Computed values

- CaBi2O4 [Cmcm]: DFT-PBE volume 16.0 Å^3/atom
- CoCl2, two-dimensional (2D) nanosheet, +2% in-plane uniaxial strain perpendicular to the shortest lattice vector, other dimensions fixed: HSEsol theoretical bandgap energy 3.99 eV
- AgAlS2 [No. 160]: WC volume 18.1 Å^3/atom [measured: AgAlS2 (P3m1): volume = 18.14 Å³/atom (diffraction)]
- ScRh6C2Te2 [No. 6]: DFT (LDA) density of states N(E) averaged over approximately E_F ± 0.4 eV 0.552 states/eV per atom
- ZrPtSe4 [No. 164]: DFT (r2SCAN) density of states N(E) averaged over approximately E_F ± 0.2 eV 0.125 states/eV per atom
- Ag2V2O3Se3 [R3], at 4 GPa: DFT-PBE unit-cell edge length a 5.855 Å, lattice parameter c 16.00 Å, theoretical density 6.318 g/cc, mean nearest-neighbor separation 2.195 Å, average of the 3 shortest interatomic distances from the V site 1.821 Å
- GeSiSb2O [No. 9]: DFT-PBEsol smallest first-neighbour distance of oxygen 1.657 Å, maximum first-shell bond length around oxygen 1.865 Å
- ordered Ge1.25Si0.75C [No. 6]: DFT-PBE density of states N(E) averaged over approximately E_F ± 0.4 eV 0.068 states/eV per atom
- manganotapiolite (MnTa2O6): DFT-PBEsol volume 11.6 Å^3/atom [measured: MnTa2O6 (Pbcn): volume = 11.71 Å³/atom (diffraction)]
- ordered Zr0.5Ti0.5O2 [No. 119], (001) biaxial strain, ε = +1.6%: DFT-PBE unit-cell edge length a 3.982 Å, lattice parameter c 10.06 Å, theoretical density 4.229 g/cc, mean nearest-neighbor separation 2.004 Å, smallest first-neighbour distance of zirconium 2.063 Å, maximum first-shell bond length around zirconium 2.166 Å [measured: unstrained Zr0.5Ti0.5O2 (orthorhombic, Pbcn): density = 5.15 g/cm³ (theoretical density from unit cell)]
- ordered CdSe0.25Te0.75 [No. 156]: bond-order (force field) lowest Γ-point phonon frequency excluding acoustic modes (imaginary reported as negative) 33.96 cm⁻¹
- AgCoNiF6 [No. 102]: DFT (r2SCAN) max. atomic spin moment m_s 2.980 μ_B
- TaNbP2 [Imm2], +3% biaxial strain in the (001) plane, other dimensions held: PET-OMAD-S (machine-learned potential) lowest Γ-point phonon frequency excluding acoustic modes (imaginary reported as negative) 141.1 cm⁻¹
- GeSe, two-dimensional (2D) nanosheet: rSCAN (remark: doubtful) E_vac − E_CBM 3.39 eV
- Pb2LaVO6 [No. 25]: DFT-PBEsol (remark: doubtful) m_e* 1.58 m_0
- ordered Ge0.5Si2.5N4 [No. 6], under biaxial strain of +2.4% in the (010) plane, other dimensions fixed: DFT-PBEsol m_e* 0.44 m_0
- Ca2BiTaO6 [Pmm2]: DFT-PBE m_e* 2.01 m_0
- Cd7Sn [No. 123], strained +1.5% in shear between [001] and [100]: DFT (r2SCAN) density of states N(E) averaged over approximately E_F ± 0.2 eV 0.351 states/eV per atom, shear stress τ -0.233 GPa
- wurtzite AlAs [P63mc], -0.75% uniaxial strain along [1-100]: DFT (LDA) ΔE vs. the undeformed cell 0.457 meV/atom, uniaxial stress σ (positive in tension) -0.818 GPa
- InGaAlP3 [No. 156], under biaxial strain of +3% in the (0001) plane, other dimensions fixed: HSEsol theoretical direct gap E_g,dir 1.593 eV
- tetragonal MoO2: TPSS DOS(E_F) 0.202 states/eV per atom, spin polarisation of the electronic states near the Fermi level 98.55 %, max. atomic spin moment m_s 1.855 μ_B
- GaAl2N3 [No. 156], (0001) biaxial strain, ε = -3%: PET-MAD-S 1.6+D3(BJ) (machine-learned potential) volume 10.2 Å^3/atom
- Sc2InGaO6 [No. 164]: AM05 theoretical direct gap E_g,dir 2.061 eV
- 15R-ZnS [R3m]: DFT-PBEsol unit-cell edge length a 3.787 Å, lattice parameter c 46.47 Å, theoretical density 4.205 g/cc, mean nearest-neighbor separation 2.320 Å, smallest separation between any zinc atom and another atom 2.319 Å [measured: a = 3.822, c = 46.79 Å (15R, hexagonal axes); ZnS (wurtzite 2H, P63mc): density = 4.09 g/cm³ (X-ray density)]